Compound  Symmetry  System  Functional  Remark  Result  measured
LiHoMgWN₄  Pc  -  DFT (PBEsol)  -  maximum thickness-shear electromechanical coupling coefficient k² 38.3 %; maximum e31,f 2.06 C/m²; largest ratio of the squared effective piezoelectric coefficient e31,f to the absolute permittivity 31.5 GPa  -
RbSbTe₄  P1̄  temperature: 300  r2SCAN+rVV10  -  lattice contribution to the c-axis thermal conductivity at room temperature from Boltzmann transport theory at the r2SCAN level 0.50 W/m-K  -
chalcopyrite BeSiAs₂  -  -  Kwant, on bands from HSE06 with spin-orbit coupling  -  peak forward tunneling current density -3.9 log₁₀ of A/cm²; area-specific tunnel resistance at V = 0 1.9 log₁₀ of Ω cm²; J_tunnel at 0.3 V reverse bias -0.8 log₁₀ of A/cm²  -
AgInS2  R3m  element: Ag  r2SCAN+rVV10, harmonic  -  minimum optical phonon frequency at q = 0 (r2SCAN, imaginary given as negative) 15 cm^-1; largest vibrational wavenumber at the Brillouin-zone centre (r2SCAN, LO shift omitted) 345 cm^-1; minimum r2SCAN phonon frequency at cell-doubling zone-boundary points (negative if imaginary) -8 cm^-1; r2SCAN most negative phonon frequency (0 if no imaginary modes) -12 cm^-1; highest phonon frequency calculated with r2SCAN 355 cm^-1  -
GeSiSe4  I-4  -  r2SCAN meta-GGA  -  bulk modulus K 22 GPa  -
Re₂Al₃Si  P4mm  -  r2SCAN meta-GGA  -  formation enthalpy -0.40 eV atom⁻¹  -
CuCrS2  R3m  -  r2SCAN+rVV10  -  computed VBM–CBM gap 0.84 eV  CuCrS2 (R3m): band gap = 0.83 eV (nanostructure, UV-vis-NIR absorption)
ScTaN₂  P6₃/mmc  -  r2SCAN meta-GGA  -  calculated density 9.84 g cm⁻³; crystal binding energy relative to isolated atoms 7.23 eV atom⁻¹; N(E_F) 0.007 per eV per atom  -
ordered Hg₀.₅Zn₀.₅SnP₂  I4̄2m  temperature: 600, bands: hse06, carriers: holes, doping: 19  perturbation theory (r2SCAN)  -  high-frequency dielectric constant ε_∞ used in the AMSET calculation 12.6  -
Ag₂BeSiTe₄  I4̄  -  HSE06 hybrid DFT  -  formation enthalpy -0.26 eV atom⁻¹  -
Fe4Ni3  P-1  (012) surface  r2SCAN meta-GGA  -  surface energy per unit area 2.45 J m⁻²  -
Sc₂AsTe  R3̄m  -  r2SCAN meta-GGA  -  average volume per atom 22.9 Å3/atom  -
Na6Zn5Mo11N22  P3m1  -  r2SCAN+rVV10, from the optical spectrum  -  intraband plasma frequency 2.90 eV  -
LaFe₆Pd₂TlSb₂₄  Fd3̄  -  DFT (PBEsol)  -  average volume per atom 22.4 Å3/atom  -
CaMgO₂  R3̄m  -  r2SCAN meta-GGA  -  calculated density 3.48 g cm⁻³; energy above the convex hull of competing phases 93 meV atom⁻¹; crystal binding energy relative to isolated atoms 5.37 eV atom⁻¹  -
Al₄As₂S₃  Pca2₁  -  r2SCAN+rVV10  -  shear modulus 31 GPa; modulus of elasticity 77 GPa  -
Ag₂Te₁₇  C2  temperature: 600, bands: hse06, carriers: electrons, doping: 19  phonons at Γ and the response to a field (r2SCAN+rVV10)  -  static permittivity entered in the AMSET transport calculation 38.8; effective POP energy 12 meV  -
layered perovskite Sr₂Nb₂O₇  Cmc2₁  -  r2SCAN meta-GGA  -  shear modulus 62 GPa; modulus of elasticity 155 GPa  -
chalcopyrite CuAlS₂  -  -  DD-RSH-CAM with spin-orbit coupling  -  computed smallest vertical gap relative to the band gap E_g, both from DD-RSH-CAM 0.00 eV  -
Y2RhAg  Fm-3m  -  DFT (PBEsol)  -  bulk modulus K 98 GPa  -
NaCuMgSiS4  Pc  (10-1) surface  r2SCAN meta-GGA  -  surface energy per unit area 0.43 J m⁻²  -
ZrNb₃O  P4/nmm  spin-orbit: if heavy  anisotropic Eliashberg theory in r2SCAN  -  superconducting transition temperature from anisotropic Eliashberg theory in r2SCAN, including any correction for spin-orbit coupling 9.6 K  -
AuRhS2  Pmmm  -  r2SCAN meta-GGA  the magnetic order is undecided  maximum local magnetic moment 0.18 μB; saturation magnetisation μ_0M_s 0.00 T; abs(P(E_F)) 0.00 %; energy advantage of parallel spin alignment over the best alternative arrangement -3 meV per magnetic atom  -
YSnRuO₆  Pna2₁  -  r2SCAN meta-GGA  -  calculated density 6.20 g cm⁻³; energy above the convex hull of competing phases 20 meV atom⁻¹; crystal binding energy relative to isolated atoms 5.55 eV atom⁻¹  -